GGA-PBE predicts that Y3GaN4 [P3m1] (at 8 GPa) (remark: doubtful) has a static dielectric constant κ of 17.4.
GGA-PBEsol predicts that ordered Ge0.25Si0.75 [R3m] (biaxially strained by +0.75% in the (0001) plane) has a lowest optical-branch frequency at the BZ center (negative for an imaginary mode) of 89.96 cm-1.
optB88-vdW predicts that orthorhombic BaH2 (uniaxially strained by -1.2% along [100]) has an E_strained − E_unstrained of 0.339 meV atom⁻¹ and an applied uniaxial stress (σ > 0 for tension) of -0.492 GPa.
LDA predicts that ScHfCu2 [P4/mmm] (+1% uniaxial strain along [100]) has an atomic volume of 15.7 A^3/atom.
HSE03 predicts that SiGe [Cm] has a calculated minimum direct band gap of 1.474 eV.
GGA-PBEsol predicts that Si8C3Ge5 [Cm] ((001) biaxial strain, ε∥ = +2.4%, ε⊥ = 0) has a mean nearest-neighbor separation of 2.142 Å, a distance from carbon to the closest atom in its first coordination shell of 1.895 Å and a longest C bond length in the first coordination shell of 2.112 Å.
GGA-PBEsol gives Pb5CdS4Se2 [C2/m] an orientationally averaged effective hole mass (harmonic average) of 0.235 m_e.
SevenNet-l3i5 (machine-learned potential) predicts that Sr2OF2 [Cmmm] has an atomic volume of 17.7 A^3/atom.
r²SCAN predicts that tantalum niobium nitride (Ta5NbN6) [Cm] (at 10 GPa) has a lattice parameter a of 10.32 Å, a cell parameter along the b axis of 5.773 Å, a unit-cell parameter c of 5.161 Å, a calculated density of 13.49 g/cm^3, a mean nearest-neighbor separation of 2.066 Å and a distance from niobium to the closest atom in its first coordination shell of 2.155 Å.
r²SCAN predicts that WGeSi [Amm2] (uniaxially strained by +1% along [010]) (remark: doubtful) has a mean density of states in a window of roughly ±0.4 eV centred on EF of 0.143 states/eV per atom.
MACE-MPA-0 (machine-learned potential) predicts that cobalt indium antimonide (Co2InSb) [P21] has a ΔHf of 0.13 eV/atom.
LDA gives MgCuPBr [P4/mmm] (on the lattice of MgCuAsBr) a mean density of states in a window of roughly ±0.2 eV centred on EF of 0.601 states/eV per atom and an average electron speed at the Fermi level of 4.287 10⁵ m/s.
GGA-PBEsol gives Mg2PtPb intermetallic [P63/mmc] (at 2 GPa) a mean density of states in a window of roughly ±0.2 eV centred on EF of 0.186 states/eV per atom.
SevenNet-l3i5 (machine-learned potential) gives ordered Hf0.5Ti0.5NbO4 [Pmm2] (remark: without LO-TO splitting) a highest-frequency Γ mode without LO–TO splitting of 656 cm-1.
GGA-PBEsol gives magnesium gallium aluminum selenide (MgGaAlSe4) [I-4] a lowest optical-branch frequency at the BZ center (negative for an imaginary mode) of 76.85 cm-1, a mean electronic dielectric constant ε∞ of 6.220, an orientationally averaged refractive index in the long-wavelength limit of 2.494 and a ne − no of 0.060.
LDA (VWN) predicts that Zn2SSe [Cm] has a calculated minimum direct band gap of 1.445 eV.
GGA-PBE gives yttrium iron cobalt germanide (YFe8CoGe2) [I41/amd] a magnetic moment per atom of 1.50 μB/atom.
GGA-PBEsol predicts that Hg2STe [P3m1] (on the lattice of Cd2STe) has a lowest optical-branch frequency at the BZ center (negative for an imaginary mode) of 10.22 cm-1.
LDA predicts that Co2NiAg intermetallic [Pmm2] has a mean density of states in a window of roughly ±0.2 eV centred on EF of 1.210 states/eV per atom, an average electron speed at the Fermi level of 2.290 10⁵ m/s, a spin polarization near the Fermi level of -71.06 % and a largest local magnetic moment (spin contribution) of 1.649 μB.
MACE-MPA-0 (machine-learned potential) gives AlB2-type ScB2 (at 6 GPa) an atomic volume of 9.7 A^3/atom. Experiment gives ScB2 (P6/mmm) at ambient pressure a volume of 10.08 Å³/atom (diffraction).
WC gives Al5BN6 [R3] an orientationally averaged effective hole mass (harmonic average) of 0.688 m_e.
GGA-PBE predicts that spinel Co2SiO4 (antiferromagnetic order between adjacent (001) planes) (remark: doubtful) has a mean density of states in a window of roughly ±0.4 eV centred on EF of 0.776 states/eV per atom.
GGA-PBE predicts that a 2D sheet of TeMoO6 (remark: doubtful) has a WF of 8.41 eV.
PBE+D3(BJ) predicts that W4Se7Te [Pm] (-1.6% biaxial strain in the (001) plane) has a calculated band gap of 0.83 eV.